Calculated properties

When wurtzite gallium mononitride (space group P6_3mc, hexagonal) (ε_[1-100] = +1%, uniaxial) is calculated with WC, the energy relative to the unstrained cell is 0.803 meV/atom.
We ran DFT (PBEsol) on rhombohedral lunar caustic (space group R3m, rhombohedral) and found that its volume is 12.0 Å³/atom. Measurements on AgNO3 (Pbca) find a volume of 12.97 Å³/atom (diffraction).